Simulation summary

With PBEsol, we obtain for GeTiO3 (R-3) (remark: without LO-TO splitting) a highest optical phonon frequency at Γ of 676 cm^-1.
With PBEsol, we obtain for wurtzite gallium antimonide (#186) (remark: without LO-TO splitting) a highest optical phonon frequency at Γ of 222 cm^-1. In experiments on GaSb (F-43m), the highest zone-centre phonon is 226 cm⁻¹ (by Raman scattering, on a bulk sample).